According to HSE06@PBE, a (001)-oriented perovskite magnesium metagermanate surface (9.9 Å film) has a theoretical band gap of 3.6 eV. Experimentally, bulk MgGeO3 (Pbca) has an optical gap of 5.68 eV (polycrystal, 295 K, diffuse reflectance).
According to HSE06@PBE, GeSiO4 [#20] has a theoretical band gap of 5.9 eV.
According to HSE, zinc-blende BP [F-43m] has a theoretical band gap of 2.1 eV. When it is measured, the band gap is 2.0 eV (zinc blende).
According to rVV10, Nb6AlSn [#200] has a theoretical band gap of 0.0 eV.
According to HSE, an atomically thin sheet of WMoS2O2 has a theoretical band gap of 1.9 eV.
At the HSE06@PBE level, Cs2SnBr3Cl3 [#42] shows a theoretical band gap of 2.8 eV.
According to DFT-LDA, an atomically thin sheet of W2HfMoS4Se4 [#6] (2 layers) has a theoretical band gap of 0.0 eV.
At the GGA-PBEsol level, Y2ScInN4 [#99] shows a theoretical band gap of 0.3 eV.
At the HSE06@PBE level, SiSn [#216] shows a theoretical band gap of 1.0 eV.
At the HSE level, an atomically thin sheet of InGa5Te6 [#8] (1 layer) shows a theoretical band gap of 2.0 eV.
At the GGA-PBE level, YTiCdSi2 [#156] shows a theoretical band gap of 0.0 eV.
According to vdW-DF2, a sheet of SbGaSe2Te [Cm] (2 layers) has a theoretical band gap of 0.0 eV.